ZrNbGa in I4/mmm by GGA-PBEsol => density 7.64 g/cm³, states at Fermi level 0.88 per eV per atom
BiSbTeS₂ in Pnma by r²SCAN+rVV10 => lowest optical vibration at Γ 14 cm⁻¹, highest vibration at Γ, with the longitudinal shift 318 cm⁻¹, mean frequency of the polar vibrations 45 cm⁻¹
RbBaInI₄ in I2₁2₁2₁ by r²SCAN+rVV10 => formation energy -1.52 eV/atom
LiGe in I41/a by r²SCAN (remark: only rough, in a semimetal) => ratio of the second-greatest to the greatest of the three principal plasma energies 1
Ba₃ZnMoO₇ in Cmcm by r²SCAN => volume 14.8 Å³/atom
K₂Zn₃O₄ in C2/c by r²SCAN => share of the lattice thermal conductivity that is tunnelling between modes in r2SCAN at 300 K 14 %, mean width of the phonons, as a share of their frequency, in r2SCAN at 300 K 2.7 %, lattice thermal conductivity in its best direction at 300 K by the Boltzmann equation in r2SCAN 3.55 W/(m K), free path beyond which half of the heat is carried at 300 K by the Boltzmann equation in r2SCAN 14.8 nm, mean lattice thermal conductivity with one isotope of each element at 300 K by the Boltzmann equation in r2SCAN 2.68 W/(m K), share of the heat-carrying phonons' scattering that is by four-phonon collisions at 300 K by the Boltzmann equation in r2SCAN 9 %
BiTeI in Pnma by r²SCAN+rVV10 => net magnetic moment 0.00 μB/atom
Cd3Si8C8 in P3m1 by r²SCAN => density 4.75 g/cm³, energy above competing phases 23 meV/atom, cohesive energy 5.57 eV/atom, states at Fermi level 0.05 per eV per atom
RhCuAl2 in P4/mmm by phonons alone in PBEsol, at 300 K => mean free path of electrons at 300 K 16.3 nm
KF₃ in I4/mcm by HSE => theoretical band gap 4.79 eV
ordered As₂Te₁.₅S₁.₅ in P2₁ by r²SCAN+rVV10 (remark: without LO-TO splitting) => highest zone-center phonon frequency 368 cm-1
NaIr₂O₆ in P3̄1m by r²SCAN => net magnetic moment 0.00 μB/atom
TiCoAs₂ in P3̄m1 by r²SCAN => density 6.81 g/cm³, energy above competing phases 83 meV/atom, cohesive energy 4.41 eV/atom, states at Fermi level 0.48 per eV per atom
CaSb₂S₄ in R3̄m by HSE => theoretical least direct gap 1.65 eV
NaBP₂O₇ in Cmce by r²SCAN+rVV10 => theoretical least direct gap 6.57 eV
Ba₃AgS₃Cl in R3m by r²SCAN => net magnetic moment 0.00 μB/atom
CsNb₃S₆ in P6̄2m by r²SCAN => contrast of the reflectance between polarisations at 555 nm 17 points
chalcopyrite LiGaTe₂ in I4̄2d, carriers: holes by PBEsol, with HSE06's band energies => hole mobility from full matrix elements, along the best axis 180 cm²/(V s), hole mobility in the basal plane, where the crystal is tetragonal, trigonal or hexagonal 130 cm²/(V s), hole mobility along c, where the crystal is tetragonal, trigonal or hexagonal 180 cm²/(V s), weighted hole mobility, the mobility times the density-of-states mass to the power 3/2 44 cm²/(V s), momentum relaxation time of holes 42 fs, size of the Seebeck coefficient with 10¹⁸ holes per cm³, by that model 360 μV/K
Ge3TeI2Br2 in Cm by r²SCAN+rVV10 => formation energy -0.31 eV/atom
CdZn(SCN)₄ in P1̄ by r²SCAN => volume 19.5 Å³/atom
Na₃In₂As₃ in Pmmn by r²SCAN => density 4.30 g/cm³, energy above competing phases 36 meV/atom, cohesive energy 2.59 eV/atom
AuGaS₂ in C222 by GGA-PBE => volume 21.8 Å³/atom
BaPtH4 in P21/c by the Bethe-Salpeter equation (on r²SCAN's bands) => binding energy of the lowest singlet exciton by the Bethe-Salpeter equation 0.522 eV, height of the first bright exciton above the lowest singlet 0.000 meV, total oscillator strength of the first bright exciton 2.60 per nm³, best-polarised oscillator strength of the first bright exciton 7.8 per nm³, height of the lowest singlet exciton above the lowest triplet 519.8 meV
CaSnTe2 in R-3m by r²SCAN => electronic permittivity 10.88
RbBF4 in F-43m by r²SCAN+rVV10 => volume 15.9 Å³/atom; vs expt.: RbBF4 (Pnma): volume 15.61 Å³/atom (diffraction)
La(CN2)F in Pmmm by HSE => theoretical band gap 4.27 eV
TiRh₆SiB₃ in P6̄m2 by r²SCAN => formation energy -0.47 eV/atom
RuCd2H6 in R-3 by r²SCAN+rVV10 => change of the mean refractive index with pressure 3.26 10⁻³ per GPa, largest stress-optic coefficient 16.2 per TPa, largest acousto-optic figure of merit for longitudinal sound 2.66 10⁻¹⁵ s³/kg, largest Brillouin figure n⁷p²/ρv 109.7 10⁻⁹ m² s/kg
Sr3ZnSb2O9 in P-3m1 by r²SCAN, averaged at 300 K => mean hole mass 1.80 mₑ
BaSrB₄C₄ in I422, temperature: 300 by Boltzmann equation in PET-OMAD (on a structure that the potential relaxed and DFT didn't) => mean lattice thermal conductivity at 300 K by the Boltzmann equation in a learned potential 23.00 W/(m K), lattice thermal conductivity in its best direction at 300 K by the Boltzmann equation in a learned potential 30.50 W/(m K), lattice thermal conductivity in its worst direction at 300 K by the Boltzmann equation in a learned potential 8.00 W/(m K), ratio of the best direction's lattice thermal conductivity to the worst's at 300 K by the Boltzmann equation in a learned potential 3.81, mean lattice thermal conductivity with one isotope of each element at 300 K by the Boltzmann equation in a learned potential 25.40 W/(m K), mean width of the phonons, as a share of their frequency, at 300 K by the Boltzmann equation in a learned potential 0.9 %
Li2BaSnS4 in I-42m by r²SCAN => electronic permittivity 4.57, lowest optical vibration at Γ 87 cm⁻¹, highest vibration at Γ, with the longitudinal shift 402 cm⁻¹
Na2TaNbO6 in P21/c by r²SCAN => formation energy -2.82 eV/atom